Calculated properties

compound, space group, system, theory, remark, result, experiment
O3-NaCoO2, "R-3m, #166", -, PET-MAD-S 1.6+D3(BJ) (machine-learned potential), -, direction-averaged lattice contribution to the thermal conductivity at 300 K 44.29 W m⁻¹ K⁻¹; κL perpendicular to c at 300 K 58.50 W m⁻¹ K⁻¹; lattice contribution to the c-axis thermal conductivity at 300 K 15.86 W m⁻¹ K⁻¹; directionally averaged lattice thermal conductivity at 300 K without isotope scattering 44.32 W m⁻¹ K⁻¹, "thermal conductivity 37 W/(m K) (in the basal plane, 300 K)"
HfNiP, P-6m2, +1.2% biaxial strain in the (0001) plane, PBEsol, without LO-TO splitting, ω_max(Γ) 426 cm⁻¹, -
tetragonal Sc2HfGa intermetallic, "P4/mmm, #123", -, r2SCAN, -, mean atomic volume 21 A^3/atom, -
orthorhombic Cs2Rb2Br3I, "Cmmm, #65", -, WC, doubtful: it includes the strain energy of another functional's geometry, "energy of mixing ΔE_mix (reference states: Rb4Br3I and Cs4Br3I, both in space group Cmmm) 5.020 meV per atom", -
InAl3, C2/m, -, HSE06, -, electronic density of states near the Fermi level (within about 0.2 eV) 0.355 states/eV per atom; average Fermi velocity 13.58 10⁵ m/s, -
trigonal Sn2PtSSe5, "P3m1, #156", 6 GPa, r2SCAN+rVV10, -, length of lattice vector a 3.712 Å; unit cell dimension c 16.00 Å; density 7.473 g/cm^3; mean nearest-neighbour distance 2.591 Å; distance from platinum to the closest atom in its first coordination shell 2.426 Å; maximum first-shell Pt–neighbour separation r_max 2.484 Å, -
rhombohedral MgHg3SeTe3, "R3m, #160", -, PBEsol, -, C44 10.70 GPa; polycrystalline Poisson's ratio ν (Hill average) 0.351; vL (polycrystal) 2.857 km/s; isotropic aggregate VS 1.368 km/s; θD^el 143.4 K, -
AlIn5N6, R3, -, r2SCAN, -, bulk modulus K 149 GPa, -
monoclinic Cu2AuAg6Sn3 intermetallic, "C2/m, #12", -, PBEsol, -, average distance from Au to its 12 nearest neighbors 2.926 Å; average distance from Cu to its 12 nearest neighbors 2.895 Å, -
tetragonal SrPd2GeP, "I4mm, #107", -, SCAN, -, electronic density of states near the Fermi level (within about 0.2 eV) 0.434 states/eV per atom, -
CsLaSTe, R3m, -, PBEsol, -, mean atomic volume 36 A^3/atom, -
hexagonal V4GaC2P, "P-6m2, #187", -, PBEsol+DMFT, -, max. long-lived d moment (PM state) 0.138 Bohr magnetons; largest unscreened (instantaneous) d-shell local moment 1.783 Bohr magnetons; quasiparticle mass renormalisation 1.193, -
MgTaSb, P4/nmm, on the lattice of MgHfSb, PBEsol, -, c-axis resistivity scaling figure of merit (ρ0λ) 38.06 10⁻¹⁶ Ω m², -
MgCdSn2As4, I-4, -, SevenNet-l3i5 (machine-learned potential), -, bulk modulus K 47 GPa, -
monoclinic Cu2Ga2Te3S, "C2, #5", -, HSE06, -, calculated Eg 1.4 eV, -
tetragonal Sr2Li2CoO2S2, "I4/mmm, #139", -0.75% uniaxial deformation along [001], MACE-MPA-0 (machine-learned potential), doubtful: it relaxed to a cell whose proportions differ from the given one's by over 8%, ΔE vs. the undeformed cell 0.256 meV per atom; σ_uniaxial (tensile > 0) -0.671 GPa, -
monoclinic nickel arsenide NiAs2, "C2/c, #15", -, r2SCAN, -, bulk modulus K 89 GPa, -
orthorhombic Ag2AsS3, "Imm2, #44", "-4.5% biaxial strain in (100), no Poisson relaxation", HSE06, doubtful: it relaxed to a cell whose proportions differ from the given one's by over 8%, electronic density of states near the Fermi level (within about 0.2 eV) 0.093 states/eV per atom; ΔE vs. the undeformed cell 32.78 meV per atom; average in-plane stress (tensile positive) -5.519 GPa, -
Ca3Hf2O7, I4/mmm, -, MGGAC, -, conduction-band effective mass 0.54 mₑ, -
alpha-NiS, "P6_3/mmc, #194", -, HSE06, -, mean atomic volume 13 A^3/atom, volume 13.60 Å³/atom (diffraction)
orthorhombic TiWCoCu intermetallic, "Pmmm, #47", +1% uniaxial deformation along [001], MACE-MPA-0 (machine-learned potential), -, mean atomic volume 13 A^3/atom, -
tetragonal cesium potassium platinum hydride Cs3KPt2H4, "P-4m2, #115", in the unit cell of KRb3Pt2H4, r2SCAN, -, static dielectric constant ε0 7, -
Ti3Ir2Pt, P4/mmm, +2.4% biaxial strain in the (001) plane, AM05, -, electronic density of states near the Fermi level (within about 0.2 eV) 1.093 states/eV per atom; ΔE vs. the undeformed cell 16.22 meV per atom; average in-plane stress (tensile positive) 5.863 GPa, -
Pb4Cd2S3Se3, C2/m, +0.75% uniaxial strain along [010], PBEsol, -, calculated lowest direct bandgap 0.435 eV, -
RbScPH, P63mc, -, r2SCAN, -, mh* (harmonic average over directions) 1.950 mₑ, -
trigonal LiGeP, "P3m1, #156", -, r2SCAN-L, -, formation energy from the elements -0.3 eV atom⁻¹, -
orthorhombic Pt5Cu intermetallic, "Cmmm, #65", -, r2SCAN, without LO-TO splitting, ω_max(Γ) 197 cm⁻¹, -
Ga3AlAs3Sb, R3m, -, HSE06, -, calculated lowest direct bandgap 0.644 eV, -
orthorhombic zirconium tungsten nitride ZrWN, "Imma, #74", -, HSE06, -, formation energy from the elements -0.7 eV atom⁻¹, -
NaAl2S3I, Cm, -1.5% biaxial strain in the (001) plane, r2SCAN, -, static dielectric constant ε0 6, -
tetragonal manganese cadmium telluride MnCdTe2, "P-4m2, #115", -, PBEsol+DMFT, -, max. long-lived d moment (PM state) 4.830 Bohr magnetons; largest unscreened (instantaneous) d-shell local moment 4.848 Bohr magnetons, -
Cd4HgTe5, R3m, -, PET-MAD-S 1.6 (machine-learned potential), -, minimum optical phonon frequency ω_min at the Γ point (imaginary modes negative) 10.53 cm⁻¹, -